DFT results

Task: estimate the LDA result for tetragonal ordered Mg₀.₅Zn₀.₅O (space group No. 115).
Answer: mean atomic volume 11.3 Å3/atom

Task: estimate the PBE+U result for orthorhombic CaTlNiO₄ (space group No. 19).
Answer: formation energy -1.60 eV atom⁻¹

Task: estimate the r²SCAN+rVV10 result for Cr2OSI2 (space group Pmm2) (at 2 GPa).
Answer: highest spin moment of any atom 3.089 μ_B

Task: estimate the PBEsol result for a two-dimensional crystal of VSn₂PtS₈ (+0.8% equibiaxial in-plane strain).
Answer: magnetic moment 0.08 μ_B/atom

Task: estimate the AM05 result for LiFe2CuO6 (space group R32) (remark: not the ground state).
Answer: highest spin moment of any atom 1.936 μ_B

Task: estimate the PBEsol result for orthorhombic MnCoPtNi (space group No. 74) (biaxially strained by -3% in the (001) plane).
Answer: length of lattice vector a 5.059 angstrom, unit cell dimension b 7.045 angstrom, c-axis length 5.222 angstrom, calculated density 13.12 g/cm^3, maximum first-shell Pt–neighbour separation r_max 2.611 angstrom and strain perpendicular to the (001) plane 1.809 %

Q: What does PBEsol give for tetragonal Ca₆PAsCl₆ (space group No. 123) (remark: without LO-TO splitting)?
A: The top zone-centre optical mode is 295 1/cm.

Task: estimate the r2SCAN result for rhombohedral Ga₂Al₂BP₅ (space group No. 160) (uniaxial strain ∥ [11-20]: -3%).
Answer: mh* (harmonic average over directions) 0.299 m₀

Task: estimate the PBEsol result for monoclinic RhCoPt₂ (space group No. 12) (uniaxial strain ∥ [001]: +2%).
Answer: length of lattice vector a 8.848 angstrom, unit cell dimension b 2.678 angstrom, c-axis length 4.754 angstrom, calculated density 16.54 g/cm^3, mean nearest-neighbor separation 2.656 angstrom and shortest bond length from Pt to its first coordination sphere 2.650 angstrom

Task: estimate the LAK result for a sheet of CdZnF4 (+3.6% uniaxial strain along a shortest lattice vector, other dimensions held).
Answer: computed minimum direct energy gap 4.702 eV

Task: estimate the PBEsol result for orthorhombic ordered Ge₀.₅Si₀.₅O₂ (space group No. 20) (under +2.4% shear between [010] and [100]).
Answer: electron band mass 0.54 m₀

Task: estimate the PBE result for tetragonal HfZrTa₂O₈ (space group No. 115) (remark: doubtful).
Answer: N(E) within ~0.4 eV of EF 0.551 states/eV per atom

Q: What does PBE give for cubic Ti₂C (+3% (001) biaxial strain, out-of-plane dimension fixed)?
A: The N(E) within ~0.4 eV of EF is 0.570 states/eV per atom, the strain energy per atom is 21.45 meV/atom and the ⟨σ∥⟩ (tension positive) is 8.114 GPa.

Q: What does LDA give for orthorhombic Ta₃WS₈ (space group No. 44) (biaxially strained by +2.4% in the (010) plane)?
A: The mean atomic volume is 17.9 Å3/atom.

Task: estimate the PBE result for monoclinic GeBiSbTe₄ (space group No. 3) (+2.4% (001) biaxial strain, out-of-plane dimension fixed).
Answer: strain energy per atom 6.274 meV/atom and ⟨σ∥⟩ (tension positive) 1.221 GPa

Q: What does HSE06@PBE give for a two-dimensional crystal of SnPbSSe (+1.5% equibiaxial in-plane strain)?
A: The computed band gap is 1.22 eV.

Task: estimate the PBE+U result for monoclinic Gd₃Al₂P₄ (space group No. 15).
Answer: highest spin moment of any atom 6.990 μ_B

Task: estimate the PET-OMat-S (machine-learned potential) result for LiZnP (space group F-43m) (-0.5% uniaxial strain along [001]).
Answer: strain energy per atom 0.142 meV/atom and stress along the uniaxial loading direction (positive for tension) -0.584 GPa

Q: What does PBEsol give for scheelite SrWO₄ (space group No. 88) (at 2.5 GPa) (remark: doubtful)?
A: The mh* (harmonic average over directions) is 2.336 m₀.

Q: What does rev-vdW-DF2 give for tetragonal TlAl₂CAs (space group No. 99)?
A: The mean atomic volume is 20.7 Å3/atom.

Q: What does GFN1-xTB (tight binding) give for trigonal B₆Al₂P₇As (space group No. 156)?
A: The mean atomic volume is 14.2 Å3/atom.

Task: estimate the CHGNet 0.3.0 (machine-learned potential) result for monoclinic CdZnW₂O₈ (space group No. 3).
Answer: compression modulus 110 GPa

Task: estimate the PBE result for CsPbClI2 (space group Pmmm).
Answer: length of lattice vector a 4.700 angstrom, unit cell dimension b 5.659 angstrom, c-axis length 8.577 angstrom, calculated density 4.581 g/cm^3, mean nearest-neighbor separation 3.285 angstrom and shortest bond length from Pb to its first coordination sphere 2.830 angstrom

Task: estimate the LDA result for Sb (space group Im-3m) (remark: doubtful: it includes the strain energy of another functional's geometry).
Answer: ΔE relative to R-3m 195.3 meV/atom

Task: estimate the PBE result for trigonal GaAlAsSb (space group No. 156) (uniaxial strain ∥ [1-100]: +3.6%).
Answer: length of lattice vector a 4.336 angstrom, c-axis length 6.930 angstrom, calculated density 4.420 g/cm^3, mean nearest-neighbor separation 2.556 angstrom, shortest bond length from As to its first coordination sphere 2.498 angstrom and maximum first-shell As–neighbour separation r_max 2.629 angstrom

In experiments on NbAl3 (I4/mmm), a = 3.845, c = 8.601 Å (diffraction). In experiments on NbAl3 (DO22, I4/mmm), the density is 4.5 g/cm³ (approximate).
Task: estimate the PBEsol result for D022 NbAl₃ (space group No. 139).
Answer: length of lattice vector a 3.826 angstrom, c-axis length 8.573 angstrom, calculated density 4.601 g/cm^3 and mean nearest-neighbor separation 2.705 angstrom

In experiments on SiC (4-layer polytype, P63mc), the size of the birefringence is 0.0543 (doped, at 584 nm, interference fringes in a prism). In experiments on unstrained SiC (4H, P63mc), the electronic permittivity is 6.56 (in the basal plane) and the refractive index is 2.6.
Q: What does r2SCAN give for 4H-SiC (+3% [0001] uniaxial strain, lateral dimensions fixed)?
A: The lowest optical-branch frequency at the BZ center (negative for an imaginary mode) is 198.8 1/cm, the ⟨ε∞⟩ is 6.726, the direction-averaged n(0) is 2.594 and the birefringence Δn (ne − no) is 0.097.

Q: What does PBE give for trigonal BaSr₂Hf₃O₉ (space group No. 164) (remark: without LO-TO splitting)?
A: The top zone-centre optical mode is 797 1/cm.

Q: What does PBE give for TiSi2O6 (space group C222) (+3% biaxial strain in the (001) plane, other dimensions held)?
A: The computed minimum direct energy gap is 3.843 eV.

Task: estimate the PET-OMat-S (machine-learned potential) result for rhombohedral ordered Sn₀.₆Si₀.₄ (space group No. 160).
Answer: compression modulus 46 GPa

Q: What does PET-OMat-S+D3(BJ) (machine-learned potential) give for trigonal SrGaGeH (space group No. 156) (+2% (10-10) biaxial strain, out-of-plane dimension fixed) (remark: without LO-TO splitting)?
A: The top zone-centre optical mode is 1127 1/cm.

Task: estimate the PBE+D3(BJ) result for orthorhombic MoAsI (space group No. 62) (biaxially strained by -0.5% in the (001) plane).
Answer: mean atomic volume 22.0 Å3/atom